The (21-1) surface of Ca2UO5 (P21/c) was studied in r2SCAN, where its ionisation energy equals 5.64 eV. monoclinic LuOF (#14) was studied in r2SCAN+rVV10, where its max. principal κL (300 K, BTE, r2SCAN) equals 9.70 W/m·K. In the lab, ZnGa2GeN4 (alloy, P63mc) shows a band gap of 3.02 eV. Within HSE06, ZnGa2GeN4 (Pmn21) is found to have a theoretical direct gap Eg^dir of 3.24 eV, a theoretical fundamental gap including spin–orbit effects of 3.24 eV, a density of 6.09 g cm⁻³ and a formation energy with respect to competing phases of -1 meV per atom. orthorhombic Pt₃NiO₆ (#55) was studied in r2SCAN+U, where its modulus of elasticity in shear equals 77 GPa and its Young's modulus E equals 208 GPa. Within r2SCAN+D4, triclinic Ga₂(C₈H₂₂N₂)(PO₄)₂F₂ (#2) (no spin) is found to have a density of 1.99 g cm⁻³. Within r2SCAN, orthorhombic GaMg₂AsN₄ (#31) is found to have a max. principal κL (300 K, BTE, r2SCAN) of 66.66 W/m·K. Within r2SCANh, tetragonal AlHg₂CuSe₄ (#82) is found to have a V/N of 25.1 A^3/atom. Within r2SCAN, rhombohedral CrAgSe₂ (#160) is found to have a modulus of elasticity in shear of 26 GPa and a Young's modulus E of 69 GPa. The (0001) surface plane of rhombohedral InBi₃Te₄ (#166) was studied in r2SCAN+rVV10, where its surface energy per unit area equals 0.17 J m-2. Experiment gives TiNa2GeO5 (P4/nmm) a volume of 12.71 Å³/atom (diffraction). tetragonal TiNa₂GeO₅ (#129) was studied in r2SCAN, where its V/N equals 12.6 A^3/atom. Within r2SCAN, the (331) surface plane of cubic CaNaP (#216) (remark: may be polar) is found to have a surface energy per unit area of 0.64 J m-2. Cu2MnSn (Fm-3m) was studied in r2SCAN+DMFT at 600 K with a fixed double counting, where its relative change in resistivity for a tenfold reduction in the assumed scattering rate equals 5 %, its S²σ (paramagnetic, DMFT, T = 600 K) equals 0.6 μW/(cm K²) and its electronic contribution to the thermal conductivity of the paramagnetic phase at 600 K (DMFT) equals 10.5 W/m·K. cubic NiCoV₆ (#200) was studied in r2SCAN, at 300 K with vibrations, where its r2SCAN volume at 300 K including vibrational effects equals 12.46 A^3/atom. Within r2SCAN+rVV10, hexagonal GaLiGe (#186) is found to have a K0 of 63 GPa. orthorhombic RbIO₂F₂ (#29) was studied in r2SCAN+rVV10, where its net magnetization equals 0.00 μB/atom. Within r2SCAN, the (110) surface plane of tetragonal CuVTi (#129) is found to have a surface energy per unit area of 2.07 J m-2.